formula  symmetry  system  experiment  functional  remark  result
Li5Cu3  P4/mmm  -  -  hybrid DFT (HSE06)  doubtful: it includes the strain energy of another functional's geometry  energy of formation 0.01 eV per atom
CsKPdCl₄  Pmmm, no. 47  -1.5% (001) biaxial strain  -  DFT (r2SCAN)  -  volume 32.7 Å³ per atom
Li2MgZnBi2  P-4m2  -  -  DFT (PBEsol)  -  bulk modulus 36 GPa
AgTaNbMo₃  Cmm2, no. 35  -  -  DFT (PBEsol)  -  resistivity at 300 K 20.8 μΩ cm
Ti₂WRh  P4/mmm, no. 123  -  -  DFT (PBEsol)  -  volume 14.9 Å³ per atom
Hf2PdSb3  P-4m2  -  -  DFT (r2SCAN)  -  density of states within about 0.4 eV of the Fermi level 0.476 states/eV per atom; highest zone-centre vibration of the computed cell 185.8 cm⁻¹
KNaLiSb  R3m, no. 160  -  -  DFT (LDA)  doubtful: the gap is so narrow that the bands may be inverted  mean electron mass 0.10 electron masses
Fr2PbCl4  I4/mmm  -  -  DFT (r2SCAN)  -  calculated smallest direct gap 3.018 eV
HfNbCGa  P6₃mc, no. 186  -  -  HISS  -  calculated band gap 0.00 eV
chalcopyrite zinc germanium arsenide  I4̄2d, no. 122  under an applied pressure of 2 GPa  ZnGeAs2 (I-42d) at ambient pressure: highest zone-centre phonon 276 cm⁻¹ (room-temperature micro-Raman)  PET-MAD-S 1.6+D3(BJ) (machine-learned potential)  without LO-TO splitting  top optical phonon 278 cm⁻¹
MoAl2  Pmmn  -  -  optPBE-vdW  -  volume 15.7 Å³ per atom
NiCu₂Ag₂  Cm, no. 8  -  -  DFT (PBEsol)  -  volume 13.3 Å³ per atom
GaPSSe3  P1  on the lattice of GaAsSSe3  -  hybrid DFT (HSE06)  -  calculated smallest direct gap 3.100 eV
Sn₂Bi₂Te₂S₃  Cm, no. 8  -  -  SevenNet-l3i5 (machine-learned potential)  -  energy of formation -0.27 eV per atom
Nb2FePtSn2  I-42d  -3% biaxial strain in the (100) plane  -  r2SCANh  -  volume 18.1 Å³ per atom
Pt₂MgGa  P4/mmm, no. 123  -  -  DFT (r2SCAN)  without LO-TO splitting  top optical phonon 286 cm⁻¹
Ta₂Au  P4/nmm, no. 129  -  -  DFT (PBEsol)  -  volume 17.3 Å³ per atom
Pb₂CdI₆  P3̄1m, no. 162  -  -  DFT (LDA)  -  calculated band gap 2.16 eV
RuNiAl₂  Cmmm, no. 65  -  -  DFT (r2SCAN)  -  energy of formation -0.77 eV per atom
chalcopyrite CuBSe₂  -  -  -  PET-OMAD-S (machine-learned potential)  -  energy of formation -0.14 eV per atom
SrCa₂LaIr  P4/mmm, no. 123  -  -  DFT (LDA)  -  energy of formation -0.28 eV per atom
Li3PO4  I-42m  -  Li3PO4 (phase not stated): formation enthalpy -2095.8 kJ/mol, or -2.7152 eV/atom (298.15 K)  hybrid DFT (HSE06)  -  energy of formation -2.49 eV per atom
Ga₃AlPAs₃  P3m1, no. 156  +2% (0001) biaxial strain  -  GFN1-xTB (tight binding)  -  volume 23.7 Å³ per atom
NbVFe  Imma, no. 74  +1.2% (010) biaxial strain  -  PET-OMat-S (machine-learned potential)  -  volume 14.3 Å³ per atom